First-principles data

* triclinic Ga6N2P2SbAs in #1: r²SCAN+SOC (remark: doubtful: it includes the strain energy of another functional's geometry) formation energy per atom -0.28 eV atom⁻¹
* trigonal GeBi4Te7 in #164, sheared by +3% between the [1-100] and [0001] axes: r²SCAN+rVV10 average nearest-neighbor distance 3.045 angstrom, smallest first-neighbour distance of tellurium 2.986 angstrom, longest Te–neighbour distance in the first coordination sphere 3.270 angstrom
* Ga3AlPAs3 in R3m, +1.2% biaxial strain in the (11-20) plane: PET-OMAD-S (machine-learned potential) atomic volume 22.5 Å^3/atom
* trigonal LaZrCo2Ga2 in #164: GGA-PBEsol (remark: without LO-TO splitting) maximum zone-center phonon frequency (no LO-TO splitting) 220 1/cm
* hexagonal PdTe, under biaxial strain of -1.2% in the (10-10) plane: GGA-PBEsol atomic volume 20.8 Å^3/atom; vs experimental value: unstrained PdTe (P63/mmc): volume 21.17 Å³/atom (diffraction)
* rhombohedral SnGe4SSe4 in #160, -1% strain applied along the [0001] axis: GGA-PBEsol (remark: doubtful: it relaxed to a cell whose proportions differ from the given one's by over 8%; without LO-TO splitting) maximum zone-center phonon frequency (no LO-TO splitting) 230 1/cm
* orthorhombic La3In2 in #71: mBEEF atomic volume 31.8 Å^3/atom
* Rb2NaTa3O9 in P-3m1, on the lattice of K2NaTa3O9: HSE calculated bandgap energy 3.61 eV